KCaIBr2 [Cmcm] by r2SCAN+rVV10 → ratio of the larger to the smaller of the average electron and hole effective masses 1.45
LiLuSn2Se4 [No. 65] by r2SCAN+rVV10 → density 6.13 g/cm³, crystal binding energy relative to isolated atoms 4.13 eV/atom, DOS at the Fermi level 0.003 per eV per atom
KAlSi [No. 194] by r2SCAN+rVV10 → density 1.87 g/cm³, formation energy ΔE_cp relative to the most competing phases 57 meV/atom, crystal binding energy relative to isolated atoms 3.26 eV/atom
BaZn2P2 [P-3m1] by r²SCAN → mean atomic volume 22.1 A^3/atom; vs experiment: BaZn2P2 (I4/mmm): volume = 21.37 Å³/atom (diffraction)
zircon-type neodymium vanadate by r²SCAN → incompressibility 128 GPa
CsBrF4 (cesium tetrafluorobromate) [No. 12] by HSE06 → net spin moment 0.00 Bohr magnetons per atom
VRuAs [No. 189] by r²SCAN → mean atomic volume 14.6 A^3/atom
RbAg5Se3 [No. 125], element: Rb by r2SCAN+rVV10 → lowest phonon frequency among zone-center optical and cell-doubling modes (dispersion-corrected r2SCAN) -10 1/cm